tetragonal Cs₄RbCuO₂Te (space group No. 123) | DFT-PBEsol (remark: without LO-TO splitting) | highest phonon wavenumber at q = 0 (without LO–TO splitting): 608 cm⁻¹
beta-tin (space group No. 141), +1.5% strain applied along the [100] axis | SevenNet-l3i5 (machine-learned potential) (remark: without LO-TO splitting) | highest phonon wavenumber at q = 0 (without LO–TO splitting): 104 cm⁻¹ [expt.: Sn (β-Sn, I41/amd): highest zone-centre phonon = 126.6 cm⁻¹ (Γ5 mode, zero-pressure value of fit to pressure data, Raman spectroscopy)]
MgHgZn2S4 (space group R3m), +1.2% biaxial strain in the (0001) plane | DFT-PBEsol (remark: without LO-TO splitting) | highest phonon wavenumber at q = 0 (without LO–TO splitting): 370 cm⁻¹
monoclinic Al₄Se₃S₃ (space group No. 8) | PET-OMAD-S+D3(BJ) (machine-learned potential) (remark: without LO-TO splitting) | highest phonon wavenumber at q = 0 (without LO–TO splitting): 501 cm⁻¹
tetragonal RbNaCa₂P₂ (space group No. 99) | PET-MAD-S 1.6 (machine-learned potential) (remark: without LO-TO splitting) | highest phonon wavenumber at q = 0 (without LO–TO splitting): 268 cm⁻¹
NbNi6Ge (space group P-6m2) | SevenNet-l3i5 (machine-learned potential) (remark: without LO-TO splitting) | highest phonon wavenumber at q = 0 (without LO–TO splitting): 303 cm⁻¹
orthorhombic CaLaPdZn₂ (space group No. 44), (100) plane strained biaxially by -1.2% | DFT-r2SCAN (remark: without LO-TO splitting) | highest phonon wavenumber at q = 0 (without LO–TO splitting): 241 cm⁻¹
SrPt3Ga4 (space group P4/mmm) | DFT-HSE06 (remark: without LO-TO splitting) | highest phonon wavenumber at q = 0 (without LO–TO splitting): 198 cm⁻¹
tetragonal Zn₂SSe (space group No. 122), (110) plane strained biaxially by +1% | DFT-PBEsol (remark: without LO-TO splitting) | highest phonon wavenumber at q = 0 (without LO–TO splitting): 308 cm⁻¹
PdPtH6 (space group R-3) | DFT-HSE06 (remark: without LO-TO splitting) | highest phonon wavenumber at q = 0 (without LO–TO splitting): 2109 cm⁻¹
Pd3Si2 (space group R-3m) | DFT-r2SCAN (remark: without LO-TO splitting) | highest phonon wavenumber at q = 0 (without LO–TO splitting): 383 cm⁻¹
monoclinic CaGaH₅ (space group No. 4) | DFT-HSE06 (remark: without LO-TO splitting) | highest phonon wavenumber at q = 0 (without LO–TO splitting): 1949 cm⁻¹
wurtzite zinc sulfide (space group No. 186), shear strain of +1.5% between the [0001] and [11̄00] directions | SG4 (remark: without LO-TO splitting) | highest phonon wavenumber at q = 0 (without LO–TO splitting): 336 cm⁻¹ [expt.: unstrained ZnS (F-43m): highest zone-centre phonon = 277 cm⁻¹ (Raman scattering at room temperature)]
rhombohedral AcGaF₆ (space group No. 166), pressurized to 12 GPa | DFT-HSE06 (remark: without LO-TO splitting) | highest phonon wavenumber at q = 0 (without LO–TO splitting): 645 cm⁻¹
rhombohedral LiBiSSe (space group No. 160) | DFT-PBEsol (remark: without LO-TO splitting) | highest phonon wavenumber at q = 0 (without LO–TO splitting): 252 cm⁻¹
rhombohedral SrBa₃S₄ (space group No. 166), keeping the SrPb₃S₄ lattice | DFT-r2SCAN (remark: without LO-TO splitting) | highest phonon wavenumber at q = 0 (without LO–TO splitting): 297 cm⁻¹
Se2S (space group C2), +1% biaxial strain in the (010) plane, other dimensions held | r²SCAN+D3(BJ) (remark: doubtful: it relaxed to a cell whose proportions differ from the given one's by over 8%; without LO-TO splitting) | highest phonon wavenumber at q = 0 (without LO–TO splitting): 334 cm⁻¹
tetragonal BaFe₂SbAs (space group No. 107) | DFT-HSE06 (remark: doubtful: a missing or small moment may come from starting with too little spin, or none; without LO-TO splitting) | highest phonon wavenumber at q = 0 (without LO–TO splitting): 322 cm⁻¹
tetragonal Au₂NiGa (space group No. 123) | DFT-HSE06 (remark: without LO-TO splitting) | highest phonon wavenumber at q = 0 (without LO–TO splitting): 199 cm⁻¹
rhombohedral AgMg₂Ga (space group No. 160) | DFT-PBEsol (remark: without LO-TO splitting) | highest phonon wavenumber at q = 0 (without LO–TO splitting): 257 cm⁻¹
orthorhombic La₄Pt₂Zn₃Ag₃ (space group No. 42) | DFT-r2SCAN (remark: without LO-TO splitting) | highest phonon wavenumber at q = 0 (without LO–TO splitting): 189 cm⁻¹
tetragonal ScAlN₂ (space group No. 141), (110) plane strained biaxially by -4.5% | DFT-r2SCAN (remark: without LO-TO splitting) | highest phonon wavenumber at q = 0 (without LO–TO splitting): 796 cm⁻¹
rhombohedral AlN (aluminum nitride) (space group No. 160), +0.8% strain applied along the [0001] axis | DFT-r2SCAN (remark: without LO-TO splitting) | highest phonon wavenumber at q = 0 (without LO–TO splitting): 867 cm⁻¹ [expt.: AlN (F-43m): highest zone-centre phonon = 646 cm⁻¹ (film, infrared spectroscopic ellipsometry)]
In2Al3As5 (space group I-4m2), at 1 GPa | DFT-HSE06 (remark: without LO-TO splitting) | highest phonon wavenumber at q = 0 (without LO–TO splitting): 383 cm⁻¹
Hf5Pt3 (space group P-4m2), +1% uniaxial strain along [001] | DFT-r2SCAN (remark: without LO-TO splitting) | highest phonon wavenumber at q = 0 (without LO–TO splitting): 232 cm⁻¹
rhombohedral Zn₂Ga₂O₅ (space group No. 160) | MACE-MPA-0+D3(BJ) (machine-learned potential) (remark: without LO-TO splitting) | highest phonon wavenumber at q = 0 (without LO–TO splitting): 643 cm⁻¹
tetragonal Mg₂HgO₃ (space group No. 139) | DFT-PBEsol (remark: without LO-TO splitting) | highest phonon wavenumber at q = 0 (without LO–TO splitting): 537 cm⁻¹
tetragonal NaLiGa₂Se₄ (space group No. 82) | PET-OMAD-S+D3(BJ) (machine-learned potential) (remark: without LO-TO splitting) | highest phonon wavenumber at q = 0 (without LO–TO splitting): 301 cm⁻¹
CdB2O4 (space group Cccm), +1.6% uniaxial strain along [100] | DFT-r2SCAN (remark: without LO-TO splitting) | highest phonon wavenumber at q = 0 (without LO–TO splitting): 1201 cm⁻¹
monoclinic Cd₆Te₅Se (space group No. 8), (010) plane strained biaxially by +1.5% | MACE-MPA-0 (machine-learned potential) (remark: without LO-TO splitting) | highest phonon wavenumber at q = 0 (without LO–TO splitting): 155 cm⁻¹
orthorhombic Ag₃Sn, -1.5% strain applied along the [010] axis | PET-MAD-S 1.6 (machine-learned potential) (remark: without LO-TO splitting) | highest phonon wavenumber at q = 0 (without LO–TO splitting): 149 cm⁻¹
orthorhombic BeHg₄STe₄ (space group No. 44) | PET-OMat-S (machine-learned potential) (remark: without LO-TO splitting) | highest phonon wavenumber at q = 0 (without LO–TO splitting): 411 cm⁻¹